| Crystal | Space group | System | Theory | Remark | Result | expt. |
|---|---|---|---|---|---|---|
| ordered Mg0.5Zn0.5O | P-4m2, #115 | +2.4% biaxial (100) strain at constant perpendicular cell length | DFT-PBE | - | mean distance to the nearest neighbour 2.021 Å; shortest distance from Zn to its first shell of neighbours 2.038 Å; longest distance from Zn to its first shell of neighbours 2.047 Å | - |
| Hf | Fm-3m, #225 | - | DFT-PBEsol | - | elastic constant C44 66.35 GPa; Poisson's ratio (Hill average) 0.310; longitudinal speed of sound in a polycrystal 3.540 km/s; transverse speed of sound in a polycrystal 1.856 km/s; elastic Debye temperature 222.3 K | Hf (P63/mmc): longitudinal speed of sound 3840 m/s (polycrystal), Debye temperature 252 K (99.96% purity); Hf (hcp, P63/mmc): Poisson's ratio 0.289, transverse speed of sound 2000 m/s, or 2 km/s |
| PtSSe | - | nanosheet | BLYP | - | ionization potential 5.67 eV | - |
| CSiO4 | I4_1md, #109 | - | SevenNet-l3i5 (machine-learned potential) | - | shear modulus (Hill average) 73.54 GPa; Young's modulus (Hill average) 193.1 GPa; elastic constant C11 313.9 GPa; elastic constant C12 74.65 GPa; elastic constant C13 140.7 GPa; elastic constant C33 212.2 GPa | - |
| α-LiAlO2 | R-3m, #166 | - | HSE06+D3(BJ) | - | theoretical band gap 8.02 eV | - |
| ordered Sc0.25In0.25Al0.5N | P3m1, #156 | - | rSCAN | - | hole mass (harmonic mean over directions) 0.778 m_e | - |
| ordered HfSe1.75Te0.25 | Pm, #6 | - | B3LYP | doubtful: the run may have ended in a false, metastable or unconverged electronic or spin state | theoretical band gap 0.00 eV | - |
| antiferrodistortive SrTiO3 | - | (001) biaxial strain, ε = -3% | DFT-PBE | - | lattice constant a 5.397 Å; lattice constant c 8.094 Å; density 5.169 g/cm³; mean distance to the nearest neighbour 2.081 Å; shortest distance from Sr to its first shell of neighbours 2.588 Å; longest distance from Sr to its first shell of neighbours 2.991 Å | unstrained SrTiO3 (I4/mcm): a = 5.507, c = 7.796 Å (50 K); unstrained SrTiO3 (Pm-3m): density 5.13 g/cm³ (specific gravity) |
| MgCuO2 | I41/amd | - | DFT-PBEsol | - | volume 9.5 Å³/atom | - |
| InAl2As2P | P3m1 | - | PET-OMat-S (machine-learned potential) | - | formation energy -0.39 eV/atom | - |
| Ag2Cl | P-3m1 | - | PET-OMAD-S (machine-learned potential) | - | volume 18.4 Å³/atom | - |
| ordered ZnS0.75Se0.25 | P3m1, #156 | (11-20) biaxial strain, ε = +0.5% | DFT-PBEsol | - | strain normal to the (11-20) plane -0.424 % | - |
| B2 ScAg | Pm-3m, #221 | - | DFT-PBEsol | doubtful | mean Fermi velocity 4.466 10⁵ m/s | - |
| K4SnS4 | P-43m, #215 | +1.5% biaxial (001) strain at constant perpendicular cell length | DFT-PBE | - | mean distance to the nearest neighbour 2.803 Å; shortest distance from Sn to its first shell of neighbours 2.438 Å; longest distance from Sn to its first shell of neighbours 2.438 Å | - |
| LiNbO3-type MgTiO3 | - | - | PBE+U | - | hole mass (harmonic mean over directions) 1.908 m_e | - |
| WSSe | P-6m2, #187 | - | PBE+D3(BJ) | - | hole mass (harmonic mean over directions) 0.704 m_e | - |